DFT results

When a neutral Mn-on-Te antisite (Mn_Te) in trigonal Mn₃SeTe₂ (space group P3̄m1) (24 atoms per supercell, pure elements as reference) is calculated with DFT-PBEsol (remark: doubtful), the formation enthalpy is 2.13 eV.
When a neutral Mg vacancy (site 1 of 2) in Mg2TiGeO6 (space group R3) (40-atom cell) is calculated with DFT (LDA), the mean radial shift ⟨Δr⟩ of the defect's first neighbours (negative if inward) is 0.097 Å and the greatest distance moved by any host atom is 0.147 Å.
When orthorhombic SrBiO₂Cl (space group Cmcm) is calculated with RPBE, the computed largest spacing between adjacent energy levels near the Fermi level is 3.463 eV and the computed HOMO-LUMO gap is 3.463 eV. In experiments on SrBiO2Cl (Cmcm), the band gap is 3.5 eV (powder).
When the (100) facet of orthorhombic Ti₂NiSn (space group Ama2) (d_slab = 4.6 Å) is calculated with DFT-PBE, the electronic DOS g(E_F) is 1.461 states/eV per atom.